PET-MAD-S 1.6 (machine-learned potential) run on rhombohedral ordered AlP0.5As0.5 (R3m, no. 160) finished: cell volume per atom = 21.7 Å³/atom
GGA-PBEsol run on MgMnCo2Ag2 (P21/m) finished: unit cell dimension a = 5.321 Å, b-axis length = 3.924 Å, unit cell dimension c = 8.052 Å, calculated density = 8.226 g/cm^3, ⟨d_NN⟩ = 2.473 Å, β (conventional cell) = 97.45 degrees
r2SCAN+rVV10 run on orthorhombic ordered VS1.5Te0.5 (Imm2, no. 44) finished: mean density of states in a window of roughly ±0.4 eV centred on E_F = 0.361 states/eV per atom, electron spin polarization in an energy window around E_F = -33.93 %, largest atomic spin magnetic moment = 1.151 μ_B
GFN1-xTB (tight binding) run on orthorhombic Mo3S6Se2Ta (Imm2, no. 44) finished: mean density of states in a window of roughly ±0.4 eV centred on E_F = 0.357 states/eV per atom
GGA-PBE run on In6PAs4Sb (Pm), -2% biaxial strain in the (001) plane finished: E_strain = 7.903 meV atom⁻¹, mean in-plane stress (negative in compression) = -2.163 GPa
GGA-PBEsol run on cubic O7Ta2Zn2 (Fd-3m, no. 227) finished: calculated density = 7.643 g/cm^3, ⟨d_NN⟩ = 2.021 Å, unit cell dimension a = 10.17 Å, mean bond length between the Zn site and its 2 nearest neighbours = 2.201 Å
DFT-LDA run on monoclinic C5Ge4Si5 (Cm, no. 8), -2.4% [100] uniaxial strain finished: mean density of states in a window of roughly ±0.4 eV centred on E_F = 0.100 states/eV per atom
GGA-PBE run on hexagonal O3ScY (P63/mmc, no. 194), at the lattice parameters of YTiO3 finished: ⟨d_NN⟩ = 2.075 Å, mean bond length between the Sc site and its 5 nearest neighbours = 2.028 Å
GGA-PBEsol run on tetragonal AlCuPt2 (P4/mmm, no. 123), +3.6% [001] uniaxial strain finished: unit cell dimension a = 3.895 Å, unit cell dimension c = 3.626 Å, calculated density = 14.51 g/cm^3, ⟨d_NN⟩ = 2.661 Å, shortest center-to-vertex distance in the Cu coordination polyhedron = 2.661 Å, maximum first-shell bond length around copper = 2.754 Å
GGA-PBEsol run on tetragonal AgO6ScZr2 (I-42m, no. 121) finished: cell volume per atom = 12.4 Å³/atom
r2SCAN meta-GGA run on La4MgOS6 (P63mc), +3% uniaxial strain along [0001] finished: harmonic mean of the directional hole effective masses = 0.818 mₑ
GGA-PBE run on tetragonal CuO (P42/mmc, no. 131), +1.5% shear deformation between [110] and [001] finished: lowest optical-branch frequency at the BZ center (negative for an imaginary mode) = 172.5 cm^-1
r2SCAN meta-GGA run on LaCr2B6 (Immm) finished: mean density of states in a window of roughly ±0.2 eV centred on E_F = 0.422 states/eV per atom
r2SCAN+SOC run on C15 Laves phase TaV2 finished: heat of formation = -0.13 eV/atom
DFT-LDA run on monoclinic ordered SnS1.25Se0.75 (Cm, no. 8) finished: calculated bandgap energy = 0.36 eV; vs measured: SnS1.25Se0.75 (alloy, P-3m1): optical gap 1.71 eV (300 K, piezoreflectance)
r2SCAN meta-GGA run on orthorhombic AsIn3P2 (Pmm2, no. 25), +1% equibiaxial strain in (001) finished: calculated direct band gap = 0.590 eV
WC run on hexagonal CoCu (P-6m2, no. 187), -1% [11-20] uniaxial strain finished: calculated bandgap energy = 0.00 eV
GGA-PBEsol run on cubic Ba2O6TeZn (Fm-3m, no. 225), +1% equibiaxial strain in (001) finished: cell volume per atom = 13.6 Å³/atom
PET-OMat-S (machine-learned potential) run on CoNiSn2 (Pnnm) finished: cell volume per atom = 17.3 Å³/atom
GGA-PBEsol run on aphthitalite (K1.5Na0.5SO4), 7.5 GPa finished: calculated bandgap energy = 6.33 eV
rev-vdW-DF2 run on trigonal Bi3GeInTe7 (P3m1, no. 156) finished: heat of formation = -0.20 eV/atom
r2SCAN meta-GGA run on orthorhombic ordered LiAuSnSb1.5As0.5 (Fmm2, no. 42) finished: mean density of states in a window of roughly ±0.2 eV centred on E_F = 0.168 states/eV per atom
PET-OMat-S (machine-learned potential) run on baddeleyite-type TiO2 (P21/c) finished: polycrystalline shear modulus in the Voigt-Reuss-Hill approximation = 80.16 GPa, E_Hill = 202.8 GPa, Poisson's ratio ν_H in the Hill approximation = 0.265, longitudinal sound velocity v_l (polycrystalline) = 7.522 km/s, S-wave velocity of the polycrystalline material = 4.253 km/s, Debye characteristic temperature from elastic data = 654.2 K; vs measured: TiO2 (P42/mnm): shear modulus 111.6 GPa (Hill average of measured elastic constants); TiO2 (phase not stated): Debye temperature 760 K (calorimetric, low-temperature limit); TiO2 (rutile, P42/mnm): Poisson's ratio 0.28, longitudinal speed of sound 9.21 km/s (isotropic polycrystalline average), transverse speed of sound 5.04 km/s (isotropic polycrystalline average); TiO2 (tetragonal): Young's modulus 287 GPa (polycrystal, 293 K)
non-SCC DFTB (tight binding) run on zinc-blende CSi, -1% [001] uniaxial strain finished: E_strain = 1.167 meV atom⁻¹, σ (uniaxial, tension positive) = -3.546 GPa
SCAN run on monoclinic Bi2FeO6Ti (C2/m, no. 12) (remark: doubtful) finished: largest atomic spin magnetic moment = 3.886 μ_B
SevenNet-l3i5 (machine-learned potential) run on ScLu2AlO6 (R3) finished: heat of formation = -3.40 eV/atom
GGA-PBE run on rhombohedral Al2LaO6Y (R32, no. 155), +1% equibiaxial strain in (0001) finished: unit cell dimension a = 5.416 Å, unit cell dimension c = 12.94 Å, calculated density = 5.725 g/cm^3, ⟨d_NN⟩ = 2.015 Å, shortest center-to-vertex distance in the La coordination polyhedron = 2.417 Å, maximum first-shell bond length around lanthanum = 2.417 Å
GGA-PBE run on rhombohedral C2NbSc (R-3m, no. 166), +0.5% equibiaxial strain in (0001) finished: out-of-plane strain normal to (0001) = -0.290 %
PBE0 run on rhombohedral Cl6FeTi (R3, no. 146) finished: largest atomic spin magnetic moment = 3.602 μ_B
RPBE run on monoclinic C3Si3Ta5Ti (Cm, no. 8), -0.75% equibiaxial strain in (001) finished: calculated bandgap energy = 0.00 eV
GGA-PBE run on tetragonal ordered Si0.5Ge0.5 (I-4m2, no. 119) finished: cell volume per atom = 17.5 Å³/atom
GGA-PBE run on rock-salt SrTe (Fm-3m), -1.2% uniaxial strain along [001] finished: calculated direct band gap = 2.452 eV; vs measured: unstrained SrTe (Fm-3m): smallest direct gap 3.6 eV (optical spectroscopy)